DFT results

We ran PET-OMAD-S (machine-learned potential) on chalcopyrite MgGeAs2 and found that its polycrystalline shear modulus in the Voigt-Reuss-Hill approximation is 24.57 GPa, its VRH Young's modulus is 64.14 GPa, its single-crystal elastic constant C11 is 82.31 GPa, its single-crystal elastic constant C12 is 45.53 GPa, its single-crystal elastic constant C13 is 43.42 GPa and its single-crystal elastic constant C33 is 68.18 GPa.
We ran SevenNet-l3i5 (machine-learned potential) on β-Ti (remark: doubtful: the cell is unstable against strain in DFT) and found that its polycrystalline shear modulus in the Voigt-Reuss-Hill approximation is 7.95 GPa, its VRH Young's modulus is 23.25 GPa, its single-crystal elastic constant C11 is 108.8 GPa, its single-crystal elastic constant C12 is 98.29 GPa, its single-crystal elastic constant C44 is 10.49 GPa and its Poisson's ratio from the Hill-averaged bulk and shear moduli is 0.462. In the lab, it shows a shear modulus of 15.3 GPa (β (bcc), 1273 K, average computed from measured single-crystal constants). In the lab, Ti (P63/mmc) shows a Young's modulus of 120 GPa (polycrystal, 99.4 wt.% purity) and a Poisson's ratio of 0.319 (single crystal, Hill average of measured single-crystal constants).